DFT results

When In substituting for Zr in ZrO2 (Pca21) (1 in 8) is calculated with r²SCAN, the total spin magnetic moment of the cell is 0.999 μ_B and the highest spin magnetic moment among all atomic sites is 0.164 μ_B.
We ran GGA-PBEsol on a Nb4W3(010) slab (No. 8) (thickness t = 6.4 Å) and found that its density of states N(E) averaged over approximately E_F ± 0.2 eV is 1.184 states/eV per atom.
When the (11-20) surface of TlCrVI6 (P312) (14.2 Å film) is calculated with HSE06, the computed E_gap is 1.10 eV.
We ran GGA-PBEsol on Au on the Ag site (AuAg) (site 3 of 4) in CaMgAg6 (No. 25) (site fraction 1/24) and found that its density of states N(E) averaged over approximately E_F ± 0.4 eV is 0.323 states/eV per atom.
We ran r²SCAN on a MgS(10-10) slab (No. 186) (thickness t = 3.5 Å) and found that its E_surf is 0.84 J/m^2.
We ran r²SCAN on Al on the Ga site (AlGa) (site 4 of 8) in ordered GaAs0.5Sb0.5 (No. 8) (site fraction 1/24) and found that its a-axis length is 7.235 Å, its lattice parameter b is 4.181 Å, its c lattice constant is 27.43 Å, its doped-site bond distance d_avg, averaged over the 4 nearest neighbours is 2.571 Å and its volumetric strain based on volume per atom is 0.090 %.
When Nb substituting for Mo (site 3 of 3) in WMo6 (I4/mmm) (3.33% Nb) is calculated with r2SCAN+D3(BJ)+SOC, the density of states N(E) averaged over approximately E_F ± 0.4 eV is 0.540 states/eV per atom.
When LaYBi (No. 129) is calculated with PET-MAD-S 1.6 (machine-learned potential), the isotropic shear modulus μ (Hill approximation) is 28.01 GPa, the E_Hill is 72.28 GPa, the elastic stiffness coefficient c11 is 86.69 GPa, the elastic stiffness coefficient c12 is 53.00 GPa, the elastic stiffness coefficient c13 is 30.24 GPa and the elastic stiffness coefficient c33 is 116.4 GPa.
We ran HSE06+D3 on a sheet of H2Cd2O3 (P-3m1) (1 layer) and found that its cleavage energy is 0.41 J/m^2.
We ran HSE06 on a MgZn2S2Se(010) slab (No. 44) (thickness t = 11.8 Å) and found that its CBM depth below vacuum is 3.37 eV.
We ran HSE06 on a neutral Ru antisite on the Mn site (RuMn) in MnRuFeAl (No. 160) (32-atom host supercell) and found that its density of states N(E) averaged over approximately E_F ± 0.4 eV is 0.399 states/eV per atom, its degree of spin polarisation around E_F is -17.24 %, its total spin magnetic moment of the cell is 15.03 μ_B and its highest spin magnetic moment among all atomic sites is 3.885 μ_B.
We ran MS0 on Rb2LiCdF6 (No. 225) and found that its formation energy from the elements is -2.37 eV atom⁻¹.
When a ZrZn2Sb(100) slab (No. 119) (thickness t = 4.0 Å) is calculated with r²SCAN, the density of states N(E) averaged over approximately E_F ± 0.2 eV is 0.547 states/eV per atom.
We ran GGA-PBEsol on BaPb3Mg2F12 (No. 38) and found that its cell volume per atom is 13.8 A^3/atom.
We ran r²SCAN on Au substituting for Zn in MgZn3S4 (P-43m) (1 in 12) and found that its computed widest gap in the density of states around E_F is 2.371 eV and its computed highest occupied to lowest unoccupied eigenvalue gap is 0.000 eV. In the lab, Zn0.75Mg0.25S (alloy, P63mc) shows a band gap of 3.95 eV (film, 300 K, optical transmission).
When CaFeNiSi2 (No. 119) is calculated with PET-OMat-S (machine-learned potential), the elastic stiffness coefficient c44 is 81.33 GPa, the ν (Hill average) is 0.223, the longitudinal sound speed in the polycrystalline material is 6.712 km s⁻¹, the transverse elastic wave velocity in the polycrystal is 4.007 km s⁻¹ and the θ_D from elastic constants is 533.1 K.